Calculated properties

1. D022 TiAl3 (I4/mmm), at 9 GPa: rVV10 (remark: without LO-TO splitting) top optical phonon 388 cm⁻¹
2. B2 YZn (Pm-3m): r2SCAN meta-GGA (remark: without LO-TO splitting) top optical phonon 148 cm⁻¹
3. B2 MgAg (#221), +1.5% biaxial strain in the (001) plane: EAM (force field) (remark: without LO-TO splitting) top optical phonon 240 cm⁻¹
4. tetragonal ordered Ti0.5Zr0.5C (#141): PET-MAD-S 1.6 (machine-learned potential) (remark: without LO-TO splitting) top optical phonon 589 cm⁻¹
5. PbCdSe2 (R-3m): DFT (PBEsol) (remark: without LO-TO splitting) top optical phonon 152 cm⁻¹
6. NiCuAl3 (P3m1): DFT (PBEsol) (remark: without LO-TO splitting) top optical phonon 386 cm⁻¹
7. hexagonal SiC (carborundum) (#187), -1% biaxial strain in the (0001) plane: GFN1-xTB (tight binding) (remark: doubtful: it relaxed to a cell whose proportions differ from the given one's by over 8%; without LO-TO splitting) top optical phonon 945 cm⁻¹ [experimental value: unstrained SiC (3-layer polytype, F-43m): highest zone-centre phonon = 795 cm⁻¹ (Raman)]
8. L12 PdCu3 (Pm-3m), +1.6% biaxial strain in the (001) plane: r2SCAN meta-GGA (remark: without LO-TO splitting) top optical phonon 242 cm⁻¹
9. beta-Sn (I41/amd), +1.5% biaxial strain in the (001) plane: SevenNet-0 (machine-learned potential) (remark: without LO-TO splitting) top optical phonon 77 cm⁻¹ [experimental value: unstrained Sn (beta-Sn, body-centred tetragonal, I41/amd): highest zone-centre phonon = 125.1 cm⁻¹ (300 K, Raman scattering)]
10. RhAl (P63/mmc): PET-OMAD-S (machine-learned potential) (remark: without LO-TO splitting) top optical phonon 370 cm⁻¹
11. Cu3Au-type TiZn3: DFT (PBE) (remark: without LO-TO splitting) top optical phonon 249 cm⁻¹
12. cubic strontium difluoride (#225): DFT-LDA (remark: without LO-TO splitting) top optical phonon 301 cm⁻¹ [experimental value: highest zone-centre phonon = 383 cm⁻¹ (fluorite, 300 K)]